DFT results

Task: estimate the PET-OMat-S (machine-learned potential) result for the magnesium mercury zinc selenide MgHg2Zn2Se5 (C2221, #20).
Answer: V/N 27.0 Å^3/atom

Measurements on unstrained Ni3Sn (Pm-3m) find a volume of 13.03 Å³/atom (diffraction).
Q: What does GGA-PBEsol give for L12 Ni3Sn (-0.5% biaxial strain in the (001) plane)?
A: The V/N is 12.4 Å^3/atom.

Measurements on unstrained ZrTe (P-6m2) find a volume of 23.68 Å³/atom (diffraction).
Task: estimate the r²SCAN result for ZrTe (P-6m2) (+1.5% uniaxial strain along [1-100]).
Answer: V/N 24.4 Å^3/atom

Q: What does MACE-MPA-0+D3(BJ) (machine-learned potential) give for ordered AlSb0.6As0.4 (C2, #5)?
A: The V/N is 26.1 Å^3/atom.

Task: estimate the GGA-PBEsol result for Li2GeSe3 (Cm, #8).
Answer: V/N 23.2 Å^3/atom

Task: estimate the PET-OMAD-S (machine-learned potential) result for BeMg3S2Se2 (R3m, #160).
Answer: V/N 22.0 Å^3/atom

Task: estimate the SevenNet-0 (machine-learned potential) result for the cesium vanadium chloride CsVCl6 (R-3m, #166).
Answer: V/N 31.9 Å^3/atom

Q: What does GGA-PBEsol give for the zirconium titanium ruthenium nitride Zr4TiRuN6 (Amm2, #38)?
A: The V/N is 11.3 Å^3/atom.

Q: What does r²SCAN give for Cd4Hg2SeTe5 (Cm, #8) (at 2 GPa)?
A: The V/N is 32.8 Å^3/atom.

Task: estimate the GFN1-xTB (tight binding) result for ZrNbS4 (P2/m) (remark: doubtful: it relaxed to a cell whose proportions differ from the given one's by over 8%).
Answer: V/N 18.7 Å^3/atom

Q: What does GGA-PBEsol give for CoNi3 intermetallic (I4/mmm, #139)?
A: The V/N is 10.4 Å^3/atom.

Q: What does r²SCAN give for PbCd2SeTe2 (P3m1, #156)?
A: The V/N is 36.5 Å^3/atom.